DFT results

| Crystal | Space group | lab value | Functional | Result |
|---|---|---|---|---|
| full-Heusler Co2FeSn | - | Co2FeSn (Fm-3m): saturation moment per atom = 1.295 μB (film, 5 K, magnetometry) | PBE | largest atomic moment 2.96 μB; magnetisation 1.23 T; size of the spin polarisation at Fermi level 52 %; lead of parallel spins over the best other order 90 meV per magnetic atom |
| K3Ni2O4 | Cmcm | - | r2SCAN | largest atomic moment 0.36 μB; magnetisation 0.08 T; size of the spin polarisation at Fermi level 100 %; lead of parallel spins over the best other order 0.0 meV per magnetic atom |
| tetragonal Lu2Mo2O7 | I41/a, No. 88 | - | r2SCAN+U | largest atomic moment 1.14 μB; magnetisation 0.35 T |
| cubic Cr2HgSe4 | Fd-3m, No. 227 | ordered moment = 3 μB (for Cr, 2 K, saturation magnetization per Cr ion), saturation moment per atom = 0.806 μB (spinel) | PBE | largest atomic moment 2.85 μB; magnetisation 0.43 T; lead of parallel spins over the best other order 19 meV per magnetic atom |